DFT results

Li8SrCaBi4 (P2/m) / LDA (VWN) / theoretical band gap Eg 0.44 eV
C4Ge2Si5Sn (Pmm2), neutral Si vacancy (site 5 of 5), supercell size: 48 atoms, reference: pure elements / PBEsol / energy of formation -1.86 eV
O3Se3Sn4Te2 (Pm) / r2SCAN+rVV10 / D(E) averaged from about 0.4 eV below to about 0.4 eV above EF 0.193 states/eV per atom
hafnium titanium oxide Hf2TiO6 (P42/mnm), (001) surface plane, 4.7-Å-thick slab / GW (G0W0@r2SCAN) / theoretical band gap Eg 3.88 eV
Ge3NiPt3SiSr2 (P-4m2) / MACE-MPA-0 (machine-learned potential) / atomic volume 19.3 Å³/atom
Br4I2K2Te (I4/m), Se at the Te position, sublattice concentration 1/4 / r2SCAN / substitution energy E_sub 1.23 eV
S6Se2Sn3Zr (P3m1), Sb at the Se position (next to 3 Zr), sublattice concentration 1/6 / SevenNet-l3i5+D3(BJ) (machine-learned potential) / substitution energy E_sub 1.90 eV
Y-Rh-Sn compound Y2Rh3Sn5 (Cmc21) / r2SCAN / lattice constant a 4.411 Å / unit cell dimension b 26.35 Å / unit-cell edge length c 7.233 Å; vs experiment: a = 4.387, b = 26.212, c = 7.155 Å (diffraction, on the paper's own axes)
KO (Cmce), (110) surface, 9.6 Å film / LDA / E_vac − E_CBM 1.15 eV
WRh4Pt4 (I4/mmm) / PBEsol / bulk modulus K 303 GPa
calcium lead hydride Ca3PbH2 (Cmcm), (110) surface plane, 13.9-Å-thick slab / BEEF-vdW (remark: doubtful: it includes the strain energy of another functional's geometry) / surface energy σ 0.82 J/m^2
Sc6ReO12 (R-3) / PBEsol / highest spin magnetic moment among all atomic sites 0.503 μ_B
ZrNbZn6 (P4/mmm), Ag substituting for Zn (next to 4 Nb and 8 Zn), 1 in 24 / PBEsol / substitution energy E_sub 0.89 eV
Pt4Pd5Ge4 (I4/m), (101) surface, 3.7 Å film / r2SCAN / D(E) averaged from about 0.2 eV below to about 0.2 eV above EF 0.531 states/eV per atom
scandium copper oxide ScCuO2, (11-20) film, around 10 angstroms thick, outermost scandium swapped out for indium / HSEsol / ionization energy 5.09 eV
Y-Zn-Al compound Y2ZnAl (P4/mmm), (110) surface plane, 10.0-Å-thick slab / HSE12+SOC (remark: doubtful: it includes the strain energy of another functional's geometry) / surface energy σ 1.23 J/m^2
Al2Ga2N3P (R3m), Sc at the Al position (3-fold site), sublattice concentration 1/8 / r2SCAN+SOC (remark: doubtful: it includes the strain energy of another functional's geometry) / substitution energy E_sub -0.85 eV
SrInAlTe4 (P4/nbm), (100) surface, 12.4 Å film / PBEsol / theoretical band gap Eg 1.08 eV
scandium ruthenium lead oxide ScRuPb2O6 (P21/c), neutral Sc vacancy, calculated in a cell of 40 atoms / HSE06 (remark: not the ground state) / total spin moment per cell 9.003 μ_B / highest spin magnetic moment among all atomic sites 1.554 μ_B
CaScAu4Al2 (R-3m), neutral Ca vacancy, 32-atom cell / MN15-L / D(E) averaged from about 0.4 eV below to about 0.4 eV above EF 0.443 states/eV per atom
RbI2 (I4/mmm) / MACE-MPA-0 (machine-learned potential) / atomic volume 56.6 Å³/atom
Hf-Ga-Al compound HfGaAl (P4/nmm) / LDA (remark: without LO-TO splitting) / highest optical phonon frequency at Γ 342 1/cm
yttrium platinum telluride Y5PtTe4 (Fmmm), Lu at the Y position (next to 6 Te), sublattice concentration 1/15 / r2SCAN (remark: doubtful: the cell, or its vacuum, may be too small for this result) / mean distance between the dopant and its 6 nearest neighbours 3.063 Å
palladium silver selenide Pd2AgSe4 (Fd-3m), neutral Se vacancy, calculated in a cell of 56 atoms / optB86b-vdW / D(E) averaged from about 0.4 eV below to about 0.4 eV above EF 0.489 states/eV per atom
Ti5V3Al2N6 (P3m1), Hf substituting for Ti (site 3 of 5), 20% Hf / SOGGA11 / D(E) averaged from about 0.4 eV below to about 0.4 eV above EF 0.557 states/eV per atom
Hg3SeTe2 (I-4m2), (100) surface plane, 9.1-Å-thick slab / HSE03 / E_vac − E_CBM 4.32 eV
tin germanide Sn5Ge7 (P3), B at the Ge position (next to 4 Sn), sublattice concentration 1/21 / LDA (remark: doubtful: it includes the strain energy of another functional's geometry) / substitution energy E_sub 0.85 eV
Cd2HgSe2Te (Imm2), (100) surface plane, 11.0-Å-thick slab / mBEEF (remark: doubtful: it includes the strain energy of another functional's geometry) / surface energy σ 0.21 J/m^2
KRuTeO6 (P312) / r2SCAN (remark: not the ground state) / lattice constant a 5.191 Å / unit-cell edge length c 5.983 Å
PbAl2ZrO6 (P-3m1), (11-20) surface, 6.9 Å film / HSE06 / mean NN distance 1.886 Å / film thickness (nucleus to nucleus) 5.442 Å / shortest interatomic distance 1.691 Å
manganese rhodium sulfide MnRh2S4 (I41/amd), Cu at the Mn position, sublattice concentration 1/4 / PBEsol+U / total spin moment per cell 4 μ_B / highest spin magnetic moment among all atomic sites 4.167 μ_B
At6Cs2Po (Fm-3m), Al at the Po position, sublattice concentration 1/4 / LDA / substitution energy E_sub -0.91 eV